Calculated properties

* tetragonal tin tungsten oxide (SnWO5) (I4mm): GGA-PBE (remark: without LO-TO splitting) highest-frequency Γ mode without LO–TO splitting 990 1/cm
* orthorhombic hafnium niobium silicide (HfNb2Si3) (Cmmm): PET-OMAD-S (machine-learned potential) (remark: without LO-TO splitting) highest-frequency Γ mode without LO–TO splitting 386 1/cm
* tetragonal hafnium titanate (I-4m2), ε_biax = +2.4% in the (001) plane, all other strains zero: LDA (remark: without LO-TO splitting) highest-frequency Γ mode without LO–TO splitting 629 1/cm
* rhombohedral magnesium sulfide (MgS2) (R-3m), applied [0001]–[1-100] shear of +4.5%: GGA-PBEsol (remark: without LO-TO splitting) highest-frequency Γ mode without LO–TO splitting 508 1/cm
* MoSi2-type Hf2Cu (I4/mmm), +0.8% biaxial strain in the (001) plane: r²SCAN (remark: without LO-TO splitting) highest-frequency Γ mode without LO–TO splitting 163 1/cm
* Mo2SSe3, sheet, +4% uniaxial strain along a shortest lattice vector: SevenNet-0 (machine-learned potential) (remark: without LO-TO splitting) highest-frequency Γ mode without LO–TO splitting 378 1/cm
* rhombohedral magnesium zinc oxide (Mg3Zn4O7) (R3m), R3m-type order, 29% pairs of dissimilar atoms: MACE-MPA-0 (machine-learned potential) (remark: without LO-TO splitting) highest-frequency Γ mode without LO–TO splitting 573 1/cm
* rhombohedral WHfCSi (R3m): MACE-MPA-0 (machine-learned potential) (remark: without LO-TO splitting) highest-frequency Γ mode without LO–TO splitting 486 1/cm
* In2AlGaO6 (Cm): MACE-MPA-0 (machine-learned potential) (remark: without LO-TO splitting) highest-frequency Γ mode without LO–TO splitting 723 1/cm
* YNbO4 (P2/c): r²SCAN (remark: without LO-TO splitting) highest-frequency Γ mode without LO–TO splitting 805 1/cm [experiment: YNbO4 (M fergusonite (monoclinic), C2/c): highest zone-centre phonon = 832 cm⁻¹ (Raman-active modes only, Raman spectroscopy)]
* rock-salt sodium bromide, [001] axis strained uniaxially by +2%: SevenNet-0 (machine-learned potential) (remark: without LO-TO splitting) highest-frequency Γ mode without LO–TO splitting 125 1/cm [experiment: NaBr (Fm-3m): highest zone-centre phonon = 135 cm⁻¹ (film, far-infrared transmission)]
* hexagonal MoSn2 intermetallic (P6222), -1.6% equibiaxial strain in (0001): GGA-PBEsol (remark: without LO-TO splitting) highest-frequency Γ mode without LO–TO splitting 219 1/cm
* CsCl-type nickel monoaluminide, +0.8% equibiaxial strain in (111): GGA-PBEsol (remark: without LO-TO splitting) highest-frequency Γ mode without LO–TO splitting 307 1/cm
* rhombohedral B2NP (R3m), +1.5% equibiaxial strain in (0001): GFN1-xTB (tight binding) (remark: without LO-TO splitting) highest-frequency Γ mode without LO–TO splitting 944 1/cm
* Nb2MnFe (P4/mmm): MACE-MPA-0 (machine-learned potential) (remark: without LO-TO splitting) highest-frequency Γ mode without LO–TO splitting 256 1/cm
* hexagonal RbPb2PBr2 (P-6m2): PET-MAD-S 1.6 (machine-learned potential) (remark: without LO-TO splitting) highest-frequency Γ mode without LO–TO splitting 224 1/cm
* In3P2As (Pmm2): PET-OMat-S+D3(BJ) (machine-learned potential) (remark: without LO-TO splitting) highest-frequency Γ mode without LO–TO splitting 328 1/cm
* IrCo3GeSi3 (R3), at 7.5 GPa: GGA-PBE (remark: without LO-TO splitting) highest-frequency Γ mode without LO–TO splitting 414 1/cm
* cubic LaIn3 intermetallic (Pm-3m): r²SCAN (remark: without LO-TO splitting) highest-frequency Γ mode without LO–TO splitting 142 1/cm
* B1 titanium(IV) carbide, [001] axis strained uniaxially by -1%: GGA-PBEsol (remark: without LO-TO splitting) highest-frequency Γ mode without LO–TO splitting 568 1/cm
* NaLi5As2 (P3m1): GGA-PBEsol (remark: without LO-TO splitting) highest-frequency Γ mode without LO–TO splitting 424 1/cm
* Ca3Zr3In2C2 (P-4m2): MACE-MPA-0 (machine-learned potential) (remark: without LO-TO splitting) highest-frequency Γ mode without LO–TO splitting 449 1/cm
* tetragonal Ti2Ag intermetallic (I4/mmm): EAM (force field) (remark: without LO-TO splitting) highest-frequency Γ mode without LO–TO splitting 242 1/cm
* orthorhombic hafnium(IV) silicate (Cmmm), -1.2% equibiaxial strain in (100): GGA-PBE (remark: without LO-TO splitting) highest-frequency Γ mode without LO–TO splitting 854 1/cm [experiment: unstrained HfSiO4 (I41/amd): highest zone-centre phonon = 1022 cm⁻¹ (powder, Raman spectroscopy)]